Simulation summary

Experimentally, unstrained LaAlO3 (Pm-3m) has a volume of 11.08 Å³/atom (diffraction). We ran r2SCAN on cubic LaAlO3 (+1.6% uniaxial strain along [111]) and found that its mean atomic volume is 10.9 Å³/atom.